Simulation summary

Mg3Cd2Be3S8 (space group Cmm2) by PBE => harmonic mean of the directional hole effective masses 0.616 m_0
CuPt-ordered GaP0.5As0.5, (11-20) face, 7.8 Å thick by SevenNet-0+D3(BJ) (machine-learned potential) => surface energy γ 0.89 J/m2
HfPt2Se6 (space group C2/m), isolated sheet, 2-layer slab by LDA => theoretical minimum direct band gap 0.751 eV
ZrSiTe (space group P4/nmm) by PBE (remark: doubtful: it includes the strain energy of another functional's geometry) => formation enthalpy -0.81 eV per atom
W2Mo2Se6TeS (space group P3m1) by PBE+D3(BJ) => harmonic mean of the directional hole effective masses 1.154 m_0, G_VRH 43.05 GPa, modulus of elasticity (Hill average) 103.0 GPa, stiffness matrix element C11 192.4 GPa, stiffness matrix element C12 38.73 GPa, stiffness matrix element C13 12.97 GPa
TiTaSi4 (space group F222), neutral Ti_Ta, pure-element reservoirs, 36-atom supercell by r2SCAN => energy of formation -0.31 eV
Sr2PbTiO6 (space group P4mm), Ta_Ti, 1 of 4 replaced by PET-OMAD-S (machine-learned potential) => ΔE_sub -0.23 eV
rutile TiO2 (space group P42/mnm), (110) surface, 9.7 Å film by PBE+U => ionization potential 7.20 eV; vs measured: ionisation energy = 8.2 eV ((110) face)